Q: What does r2SCAN+rVV10 give for SnCl₂ (stannous chloride) [Cm]?
A: The volume is 26.2 Å³ per atom.
When SnCl2 (Pnma) is measured, the volume is 26.49 Å³/atom (diffraction).